First-principles data

Crystal  Space group  Case  measured  Functional  Theoretical band gap [eV]
monoclinic WMoGeSi3  No. 8  -  -  optB88-vdW  0.00
tetragonal strontium acetylide  -  uniaxial [001] strain of +1%  -  PBE  1.70
rock-salt NaBr  Fm-3m  -  band gap = 7.1 eV  HSE06@PBE  5.32
rhombohedral MgZnO2  No. 166  ordered R-3m structure with 25% unlike-atom pairs  Mg0.5Zn0.5O (alloy): band gap = 4.5 eV (film, metastable solid solution)  revTPSS  2.05
diamond (carbon)  -  -  band gap = 5.47 eV (diamond II)  WC  4.07
cubic CaRuO3  Pm-3m  at 2.5 GPa  CaRuO3 (Pnma) at ambient pressure: band gap = 0 eV (a metal, no gap)  BLYP  0.00
4H-stannic sulfide  -  (0001) biaxial strain, ε = -1.6%  unstrained SnS2 (4-layer polytype, P63mc): band gap = 2.22 eV (optical absorption)  GW (G₀W₀@PBE)  2.01
zinc blende boron monophosphide  -  (001) biaxial strain, ε = +1.5%  unstrained BP (F-43m): band gap = 2.2 eV (powder, optical spectroscopy)  GW (G₀W₀@PBEsol)  1.64
monoclinic Bi5SbSe4Te5  No. 8  -  -  PBE+D3(BJ)  0.18
rhombohedral barium hexafluorostannate  No. 148  (0001) biaxial strain, ε = +0.75%  -  HSE06@PBE  7.71
orthorhombic Li6Cl5I  No. 65  -  -  PBE  5.57
rhombohedral LiNb2AgO6  No. 155  uniaxial [0001] strain of +1%  -  PBE  1.34